DFT results

| formula | space group | case | functional | remark | result | experimental value |
|---|---|---|---|---|---|---|
| full-Heusler MnRu2Ge | - | - | OFR2 | in its own antiferromagnetic order | magnetic moment 0.00 μB per atom | - |
| α-cadmium sulfate | - | - | B3LYP | - | formation energy -1.41 eV per atom | formation enthalpy = -933.4 kJ/mol (single crystal, 298 K) |
| cubic zinc selenide | - | - | optB86b-vdW | without LO-TO splitting | highest zone-center phonon 202 cm⁻¹ | highest zone-centre phonon = 207 cm⁻¹ (zincblende, Raman scattering) |
| monoclinic Mg7Si4O16H2 | C2, no. 5 | - | rVV10 | - | lattice constant a 10.304 Å; lattice constant b 11.729 Å; lattice constant c 5.724 Å; cell angle β 126.45 degrees | - |
| orthorhombic RbSb | P2_12_12_1, no. 19 | - | AM05 | - | formation energy -0.40 eV per atom | formation enthalpy = -100 kJ/mol (298.15 K, National Bureau of Standards selected value) |
| alpha-cadmium phosphide | P4_2/nmc, no. 137 | structure relaxed at the r²SCAN level | PBEsol-1/2 | - | calculated band gap 0.98 eV | band gap = 0.5 eV (bulk) |
| rhombohedral Be2SiO4 (beryllium silicate) | R-3, no. 148 | - | GGA-PBE | - | bulk modulus 175 GPa | bulk modulus = 201 GPa (high-pressure X-ray diffraction) |
| cubic potassium manganese fluoride | - | - | RPBE | in its own antiferromagnetic order | magnetic moment 0.00 μB per atom | - |
| orthoferrite SmFeO3 | Pnma | - | r2SCAN+D3 | - | volume 11.5 Å³ per atom | volume = 11.64 Å³/atom (296 K, diffraction) |
| chalcopyrite silver gallium telluride | - | - | r2SCAN+D4 | - | lattice constant a 6.337 Å; lattice constant c 12.060 Å | a = 6.301, c = 11.96 Å (chalcopyrite, 298 K) |
| cubic Sn7Ru3 | Im-3m, no. 229 | - | MACE-MPA-0 (a learned potential that was trained on PBE), at its own relaxed structure and not DFT's | - | formation energy -0.21 eV per atom | - |
| rock salt barium sulfide | Fm-3m, no. 225 | - | PBE+D3 | - | static dielectric constant 14.3 | static permittivity = 11.3 |
| chalcopyrite lithium gallium telluride | - | - | GGA-PBE | - | lattice constant a 6.413 Å; lattice constant c 11.975 Å | a = 6.338, c = 11.701 Å (chalcopyrite, 300 K, powder XRD) |
| B1 lithium fluoride | - | - | PBE0 | - | bulk modulus 74 GPa | bulk modulus = 69.8 GPa (rocksalt, low-temperature limit) |
| zinc-blende AlP | F-43m | on the r2SCAN structure | B3LYP | - | calculated band gap 2.96 eV | band gap = 2.45 eV (zincblende, 298 K, indirect) |
| Rb2CuVS4 | Fddd | - | GGA-PBEsol | - | lattice constant a 5.362 Å; lattice constant b 13.234 Å; lattice constant c 23.234 Å | a = 5.448, b = 13.31, c = 23.431 Å (X-ray diffraction, on the paper's own axes) |
| orthoferrite YbFeO3 | Pnma | - | PBE0 | of the electrons alone, at long wavelengths | refractive index 2.24; birefringence 0.0407 | size of the birefringence = 0.042 (orthorhombic perovskite, at 633 nm) |
| zinc-blende AlAs | F-43m | - | SCAN | - | formation energy -0.61 eV per atom | formation enthalpy = -120 kJ/mol (298 K, thermochemical tables) |
| alpha-bismuth telluride | - | - | LAK | - | volume 39.2 Å³ per atom | volume = 33.87 Å³/atom (diffraction) |
| L12 PdAu3 | Pm-3m | - | GGA-PBEsol | - | volume 16.3 Å³ per atom | - |
| cubic Ag2MoO4 (silver molybdate) | Fd-3m, no. 227 | - | r²SCAN | without LO-TO splitting | highest zone-center phonon 866 cm⁻¹ | highest zone-centre phonon = 873 cm⁻¹ (powder, micro-Raman) |
| hedenbergite (FeCaSi2O6) | - | - | r2SCAN0, Reuss's bound, as under hydrostatic pressure | - | bulk modulus 117 GPa | bulk modulus = 117 GPa (monoclinic clinopyroxene, single crystal, 300 K, single-crystal XRD in diamond anvil cell) |
| trigonal Bi4GeTe7 | P-3m1, no. 164 | after r2SCAN+rVV10 structural relaxation | CAM-B3LYP | - | calculated least direct gap 2.99 eV | band gap = 0.21 eV (electrical resistivity) |
| olivine cadmium orthogermanate | - | - | MS2 | - | formation energy -1.42 eV per atom | - |
| tetragonal SnVRh2 | I4/mmm, no. 139 | - | B3LYP | - | spin moment of V 2.05 μB | - |
| rhombohedral Co3Lu | R-3m, no. 166 | - | GGA-PBEsol | - | formation energy -0.22 eV per atom | - |
| cubic Cr3Si (trichromium silicide) | Pm-3n, no. 223 | - | revPBE+D3 | - | isotropic shear modulus 177 GPa; isotropic Young's modulus 436 GPa; isotropic Poisson's ratio 0.232; elastic constant C11 544 GPa; elastic constant C12 135 GPa; elastic constant C13 135 GPa | shear modulus = 137 GPa, Young's modulus = 342 GPa (single crystal, Voigt-Reuss mean of ultrasonic elastic constants), Poisson's ratio = 0.286, C11 = 415.5 GPa (single crystal, ultrasonic wave speeds), C12 = 98.7 GPa |
| alpha-spodumene (AlLiSi2O6) | - | - | BEEF-vdW | - | bulk modulus 130 GPa | bulk modulus = 117 GPa (spodumene, Reuss average from single-crystal elastic constants) |
| tetragonal CoLaGe3 | I4mm, no. 107 | - | rVV10 | - | lattice constant a 4.417 Å; lattice constant c 10.019 Å | a = 4.35, c = 9.868 Å (diffraction) |
| chiolite Al3Na5F14 | - | - | optB88-vdW | - | lattice constant a 7.011 Å; lattice constant c 10.439 Å | a = 7.014, c = 10.402 Å (diffraction) |
| wurtzite indium nitride | P6_3mc, no. 186 | - | HSE06+D3 | - | highest phonon at Γ with LO-TO splitting 632 cm⁻¹ | zone-centre LO phonon = 588 cm⁻¹ (wurtzite, A1, first-order Raman scattering) |
| monoclinic BiRbGeS4 | P2_1/c, no. 14 | - | HSE06 | - | calculated band gap 2.95 eV | BiRbGeS4 (monoclinic): band gap = 2.23 eV |